Computed values

Sr₂ZrTiO₆ in #38 by MACE-MPA-0 (machine-learned potential) -> V/N 13.6 Å^3/atom
GeSi2O6 in C2, -1.6% biaxial strain in the (001) plane by PBEsol -> V/N 12.7 Å^3/atom
lithium tantalate (LiTaO₃) in #62 by r²SCAN -> V/N 10.1 Å^3/atom [expt.: LiTaO3 (R3c): volume = 10.57 Å³/atom (293 K, diffraction)]
SnGeSi₂O₈ in #71 by MACE-MPA-0 (machine-learned potential) -> V/N 9.6 Å^3/atom
gallium antimonate (GaSbO₄) in #152 by PBE -> V/N 16.5 Å^3/atom
In₈P₃As₅ in #38, ordered Amm2 structure with 54% unlike-atom pairs by GFN1-xTB (tight binding) -> V/N 27.4 Å^3/atom
Sn₃SiC₄ in #215, biaxial ε_∥ = -2.4%, (001) plane by optB86b-vdW -> V/N 14.2 Å^3/atom
In₅P₄As in #44, +1.5% uniaxial deformation along [010] by GFN1-xTB (tight binding) -> V/N 27.0 Å^3/atom
zinc-blende ZnS in F-43m by r2SCAN+rVV10 -> V/N 19.3 Å^3/atom [expt.: volume = 19.09 Å³/atom (diffraction)]
InGa₂Al₃N₆ in #156 by PET-OMat-S+D3(BJ) (machine-learned potential) -> V/N 11.6 Å^3/atom
Na₂FBr in #123 by PET-MAD-S 1.6 (machine-learned potential) -> V/N 20.5 Å^3/atom
PbSnBr₆ in #149 by SevenNet-l3i5+D3(BJ) (machine-learned potential) -> V/N 34.7 Å^3/atom